Sc<sub>2</sub>Rh<sub>2</sub>Zn (space group Immm, #71) was studied in hybrid DFT (HSE06), where its density of states within about 0.2 eV of the Fermi level equals 0.393 states/eV per atom. As measured, MgMoN2 (P63/mmc) has a volume of 9.68 Å³/atom (298 K, diffraction). MgMoN<sub>2</sub> (space group P6<sub>3</sub>/mmc, #194) was studied in PET-MAD-S 1.6+D3(BJ) (machine-learned potential), where its volume equals 9.5 Å³/atom. Mg4ZnSe5 (space group I-4m2) was studied in SCAN+rVV10, where its mean electron effective mass equals 0.20 m_e. Within HSEsol, Cd3PbSe4 (space group Pm-3m) (remark: doubtful: the cell and its end members may not have kept one structure) is found to have an energy of mixing from PbSe and CdSe in the Fm-3m structure of 48.64 meV/atom.